InNF [C2/m, #12] by sX-LDA (remark: doubtful: it relaxed to a cell whose proportions differ from the given one's by over 8%) => calculated lowest direct bandgap 2.514 eV, direction-averaged hole mass mh (harmonic mean) 0.953 m0
FeMg6Ge2 [P-62m, #189], (11-20) plane strained biaxially by -4.5% by r2SCAN meta-GGA => a 7.648 angstrom, lattice constant c 3.010 angstrom, density 3.647 g/cm3, average nearest-neighbor distance ⟨dNN⟩ 2.728 angstrom, shortest bond length from Mg to its first coordination sphere 2.654 angstrom, maximum first-shell bond length around magnesium 3.161 angstrom
Zn2Co2CuO5 [Amm2, #38] by r2SCAN meta-GGA => spin polarization near the Fermi level -53.05 %, maximum atom-resolved spin moment 1.937 μB
MnFe3Ni12 [P4/mmm] by DFT (PBEsol) => density of states N(E) averaged over approximately EF ± 0.4 eV 0.847 states/eV per atom, spin polarization near the Fermi level -38.39 %, modulus of rigidity (Hill average) 111.4 GPa, VRH Young's modulus 286.1 GPa, stiffness matrix element C11 311.8 GPa, stiffness matrix element C12 172.2 GPa
CeIr2P2 [I4/mmm, #139] by PET-OMat-S (machine-learned potential) => lowest Γ-point phonon frequency excluding acoustic modes (imaginary reported as negative) 79.05 1/cm
PbSi2C2 [R3m, #160] by r2SCAN+rVV10 => density of states N(E) averaged over approximately EF ± 0.2 eV 0.180 states/eV per atom
ordered Ga2Si0.75Ge0.25O [C2, #5], (100) plane strained biaxially by -1.5% by optPBE-vdW => density of states N(E) averaged over approximately EF ± 0.4 eV 0.101 states/eV per atom
Sc2PSe [Pmmn, #59], +1.5% biaxial strain parallel to (001), zero out-of-plane strain by DFT (PBEsol) => density of states N(E) averaged over approximately EF ± 0.2 eV 0.346 states/eV per atom, E_strained − E_unstrained 6.126 meV atom⁻¹, mean in-plane stress (negative in compression) 3.299 GPa
Al3Co [Immm, #71] by MACE-MPA-0 (machine-learned potential) => ΔEf -0.30 eV per atom; vs expt.: Al3Co (phase not stated): formation enthalpy = -36.4 kcal/mol (298 K)
IrPt2Cu3 [Pmmm, #47] by r2SCAN meta-GGA => cell volume per atom 13.4 Å³/atom
MgTiN2 [Pnma] by rSCAN (remark: doubtful: it includes the strain energy of another functional's geometry) => ΔEf -1.59 eV per atom
Ba7Y3O2 [Cmmm, #65], at the lattice parameters of Ba7In3O2 by r2SCAN meta-GGA => bulk elastic modulus 28 GPa
Ge2SnSSe2 [Imm2, #44] by optB88-vdW => ΔEf -0.39 eV per atom
LaCu4Sn2 [I4/mcm] by PBEsol+D3 => density of states N(E) averaged over approximately EF ± 0.4 eV 0.288 states/eV per atom
Ag15P4S16Cl3 [I-43d, #220], (110) plane strained biaxially by -1.5% by DFT (PBEsol) (remark: without LO-TO splitting) => maximum zone-center phonon frequency (no LO-TO splitting) 536 1/cm
Co7SnAl4 [P-3m1, #164] by DFT (PBEsol) => stiffness matrix element C13 100.6 GPa, stiffness matrix element C33 280.2 GPa, stiffness matrix element C44 66.04 GPa, maximum atom-resolved spin moment 1.312 μB, ν (Hill average) 0.324, vL (polycrystal) 6.006 km/s
Sc3CoCu2 [P4/mmm, #123], at the lattice parameters of Sc3CoAu2 by vdW-DF-C09 => magnetic moment per atom 0.07 Bohr magnetons per atom
CdZn5S6 [R3, #146], ε = +4.5% along [11-20], all other strain components zero by WC => direction-averaged hole mass mh (harmonic mean) 0.424 m0
Fe3PbTe2 [P63/mmc, #194], at the lattice parameters of Fe3GeTe2 by r2SCAN+rVV10 => maximum atom-resolved spin moment 2.733 μB, ν (Hill average) 0.386
InGeSb [R3m, #160] by PET-OMAD-S (machine-learned potential) => bulk elastic modulus 41 GPa
ScWN3 [R3c, #161], at the lattice parameters of YWN3 by HSE06 hybrid DFT => calculated lowest direct bandgap 2.488 eV
CoPd7 [Fm-3m, #225] by DFT (PBEsol) => lowest Γ-point phonon frequency excluding acoustic modes (imaginary reported as negative) 78.81 1/cm
rock-salt niobium monocarbide by r2SCAN meta-GGA => cell volume per atom 11.3 Å³/atom; vs expt.: volume = 11.16 Å³/atom (diffraction)
MgCu2O3 [Pmmn], +4.5% shear strain between [100] and [001] by SCAN => density of states N(E) averaged over approximately EF ± 0.4 eV 0.348 states/eV per atom